Computed values

PBEsol predicts that β-Li3PO4 (Pmn2_1) has a lowest optical phonon at the zone centre (negative if imaginary) of 156.7 cm⁻¹, a mean electronic relative permittivity of 2.574 and a long-wavelength refractive index (mean over directions) of 1.604. In the lab, Li3PO4 (Pmn21) shows a refractive index of 1.553 (at 589 nm, least principal value, optical mineralogy).